DFT results

| formula | symmetry | system | theory | remark | result | measured |
|---|---|---|---|---|---|---|
| Pt5ZnAl2 | Cmmm, no. 65 | neutral Al-on-Zn antisite, 32-atom cell | r2SCAN+rVV10 | - | density of states within about 0.4 eV of the Fermi level 0.185 states/eV per atom | - |
| Ti3FeIr2 | P4/mmm | Mg substituting for Ti (13-fold site), 8.33% Mg | r²SCAN | - | density of states within about 0.4 eV of the Fermi level 0.650 states/eV per atom | - |
| YTaN2O | Pmc2_1, no. 26 | Sc atom occupying an Y lattice site (next to 6 N and 2 O), 1 in 8 | DD-RSH-CAM+SOC | - | theoretical widest gap near the Fermi level 2.740 eV; theoretical gap between filled and empty levels 2.740 eV | undoped YTaN2O (alloy, Pnma): band gap = 2.1 eV (diffuse reflectance) |
| Ni4CuAl3(110) surface | P4/mmm, no. 123 | 10.2 Å film | DFT-LDA | - | work function 4.93 eV | - |
| Ta4Nb4CN3 | P3m1, no. 156 | neutral O in an interstitial position, 48-atom cell, from the pure elements | HSE | doubtful: it includes the strain energy of another functional's geometry | defect formation energy -2.36 eV | - |
| YLuH2O2S2 | Pm, no. 6 | - | SevenNet-l3i5 (machine-learned potential) | - | transverse speed of sound in a polycrystal 2.393 km/s; elastic Debye temperature 321.3 K | - |
| ScAgGa(10-10) surface | P-62m, no. 189 | 12.8 Å film | HSE | - | theoretical band gap 0.00 eV | - |
| Cu2CdSiSe4 | Pmn21 | Au substituting for Cd, 1 in 4 | r²SCAN | - | lattice constant a 7.982 Å; lattice constant b 6.782 Å; lattice constant c 6.573 Å; mean distance from the doped site to its 4 nearest neighbours 2.607 Å; change in volume per atom -0.764 % | - |
| ordered RhNiAs0.5P0.5 | P4mm, no. 99 | - | GGA-PBEsol | - | density of states within about 0.4 eV of the Fermi level 0.240 states/eV per atom; shear modulus (Hill average) 82.71 GPa; Young's modulus (Hill average) 221.8 GPa; elastic constant C11 298.6 GPa; elastic constant C12 187.8 GPa; elastic constant C13 179.2 GPa | - |
| In2GaAl3Sb6 | Pm, no. 6 | - | r2SCAN+rVV10 | - | theoretical widest gap near the Fermi level 0.755 eV; theoretical gap between filled and empty levels 0.755 eV | - |
| Au2Cu | - | (001) slab, about 11 Å thick, with Zn for the outermost Au | DFT-LDA | - | work function 4.06 eV | - |
| Mg2CuAl(110) surface | P4mm, no. 99 | 8.5 Å film | GGA-PBEsol | - | work function 3.93 eV | - |
| Hf3Rh2CuGaAl2 | Amm2 | (010) surface, 12.4 Å film | r²SCAN | - | work function 4.14 eV | - |
| CaMgAg5 | I-4m2, no. 119 | - | HSE | - | energy of formation -0.20 eV per atom | - |
| HfIn2 | Cmmm | (010) surface, 20.2 Å film | GGA-PBEsol | - | density of states within about 0.2 eV of the Fermi level 0.389 states/eV per atom | - |
| SrMg6Ga2 | P4/mmm, no. 123 | neutral Mg monovacancy (site 3 of 3), 36-atom cell | rev-vdW-DF2 | - | density of states within about 0.4 eV of the Fermi level 0.425 states/eV per atom | - |